Computed values

PdSe2 in Pa-3, S substituting for Se, 1 in 16; PBE; substitution energy: 0.18 eV
rock-salt InP (001) surface, 13.6 Å thick; PBEsol; mean distance to the nearest neighbour: 2.697 Å; distance between the film's outermost nuclei: 11.00 Å; shortest distance between two atoms: 2.658 Å
BeFeNi$_2$ in P4/mmm; SevenNet-0 (machine-learned potential); bulk modulus: 151 GPa
K$_4$ZnP$_2$ in R-3m, neutral V$_\text{K}$ (10-fold site), referenced to the elemental phases, 28 atoms per supercell, biaxial ε$_∥$ = +1% in (0001); PBEsol; formation energy: 1.76 eV
Fe3Co2 in I4/mmm; PBEsol; lattice constant a: 2.798 Å; lattice constant c: 14.04 Å; density: 8.620 g/cm³; mean distance to the nearest neighbour: 2.423 Å; shortest distance between two atoms: 2.422 Å
ScInGa$_2$Se$_6$ in P-3m1, Cl$_\text{Se}$ (next to 3 Ga), substituted fraction x = 1/18; r2SCAN; density of states within about 0.4 eV of the Fermi level: 0.337 states/eV per atom
L12 Fe$_3$Ge (111) surface, 8.4 Å thick; PBE; work function: 4.62 eV
Mn in Fm-3m, Co$_\text{Mn}$, substituted fraction x = 1/27; PBEsol (remark: doubtful); substitution energy: -0.04 eV
InGaSb2 in P3m1; r2SCAN+D4 (remark: doubtful: it includes the strain energy of another functional's geometry); formation energy: -0.17 eV/atom
NbC in F-43m; PBEsol; volume: 13.8 Å³/atom [measured: NbC (Fm-3m): volume 11.16 Å³/atom (diffraction)]
TaIn in Pm-3m; PW91; computed band gap: 0.00 eV
Al$_5$GaNP$_2$As$_3$ in Cm, neutral P$_\text{As}$ (site 2 of 3), vs. pure elements, 36 atoms/cell; PBE+D3(BJ) (remark: doubtful: it includes the strain energy of another functional's geometry); formation energy: -0.35 eV
YScAlN3 in P3m1, neutral Li interstitial, 24-atom cell; LDA; largest shift of a host atom: 0.220 Å
SnSe$_2$, two-dimensional (2D) nanosheet; PBE; electron affinity: 5.26 eV
CuAu-ordered AlGaN2 in P-4m2, Si substituting for Al, 1 in 8; PBEsol; lattice constant a: 3.134 Å; lattice constant c: 4.432 Å; mean distance from the doped site to its 4 nearest neighbours: 1.783 Å; change in volume per atom: -0.336 %
AuYS2 in P3m1, (11-20) surface, 4.4 Å film; r2SCAN (remark: doubtful); ionization potential: 5.01 eV